DFT results

Task: estimate the r2SCAN+rVV10 result for FeS (space group C2).
Answer: volume 18.3 Å³/atom
In the lab, FeS (P-62c) shows a volume of 15.08 Å³/atom (294 K, diffraction).

Q: What does DFT-r2SCAN give for CsAu2As (space group P4/nmm)?
A: The volume is 30.7 Å³/atom.